First-principles data

compound & space group & case & theory & remark & result & measured \\
\hline
Ba2NI & R-3m & - & LDA & - & calculated smallest direct gap 0.983 eV & - \\
ZrCu2Hg & Fm-3m & - & PBE & - & volume 16.5 Å³/atom & - \\
Hf3ZrN4 & Cmmm & P = 1.5 GPa & PBE & - & lattice constant a 6.426 Å; lattice constant b 9.087 Å; lattice constant c 3.210 Å; density 12.10 g/cm³; mean distance to the nearest neighbour 2.255 Å; shortest distance from N to its first shell of neighbours 2.238 Å & - \\
SrAl2ZrO6 & R32 & - & r2SCAN & - & calculated band gap 3.99 eV & - \\
TaNb3O8 & Cmmm & +2% biaxial strain in the (001) plane & SCAN & - & density of states within about 0.4 eV of the Fermi level 0.390 states/eV per atom & - \\
TaAl3 & Cmmm & lattice parameters set to TaW3 values & PBE & - & density of states within about 0.2 eV of the Fermi level 0.466 states/eV per atom; mean Fermi velocity 6.637 10⁵ m/s & - \\
Ni3SO6 & R3 & - & LAK & - & largest spin moment on one atom 1.636 μB & - \\
ZnSnGe2O4 & I4mm & - & LDA & - & bulk modulus 76 GPa & - \\
SnGeSi4 & P3m1 & - & PBE & - & elastic constant C33 153.8 GPa; elastic constant C44 43.55 GPa; Poisson's ratio (Hill average) 0.216; Vickers hardness (empirical estimate) 7.396 GPa; longitudinal speed of sound in a polycrystal 6.127 km/s; transverse speed of sound in a polycrystal 3.687 km/s & - \\
HPbOCl & Pnma & - & HSE06@PBE & - & calculated smallest direct gap 4.442 eV & - \\
Ga2Al2SnO8 & C2/m & - & PBEsol & - & mean electron effective mass 0.32 m_e & - \\
NiCu & Pm-3m & - & PBE & - & density 8.887 g/cm³; mean distance to the nearest neighbour 2.457 Å; lattice constant a 2.837 Å; shortest distance from Ni to another atom 2.457 Å & - \\
IrCoNiSi6 & I4mm & -1.5% equibiaxial strain in (001) & PBE & - & density of states within about 0.2 eV of the Fermi level 0.270 states/eV per atom; energy relative to the unstrained cell 2.934 meV/atom; mean in-plane stress, positive in tension -2.119 GPa & - \\
Sn2GeSi & P3m1 & +1.5% biaxial strain in the (0001) plane, other dimensions held & HSE06 & - & calculated band gap 0.00 eV & - \\
B20 MnSi & P213 & - & PBEsol & - & volume 11.2 Å³/atom & volume = 11.82 Å³/atom (diffraction) \\
hexagonal WSi2 & - & -4.5% equibiaxial strain in (0001) & PBE & without LO-TO splitting & highest zone-center phonon frequency 475 cm-1 & WSi2 (I4/mmm): highest zone-centre phonon = 450 cm⁻¹ (film, Raman scattering) \\